Simulation summary

Crystal & Symmetry & Case & Theory & V/N [A^3/atom] & experiment \\
\hline
hafnon (HfO$_{4}$Si) & - & -0.75% [110] uniaxial strain & PET-OMAD-S (machine-learned potential) & 11 & unstrained HfO4Si (I41/amd): volume = 10.73 Å³/atom (diffraction) \\
LuSeH & P-6m2 & - & r2SCAN & 16 & - \\
C$_{14}$H$_{14}$N$_{4}$O$_{4}$ & P$\bar{1}$ & biaxial ε$_{∥}$ = +3%, (001) plane & r2SCAN+D3(BJ) & 9 & unstrained C14H14N4O4 (P-1): volume = 9.93 Å³/atom (298 K, diffraction) \\
Sc$_{2}$Te$_{3}$ & Fddd & - & GAM & 32 & volume = 29.41 Å³/atom (298 K, diffraction) \\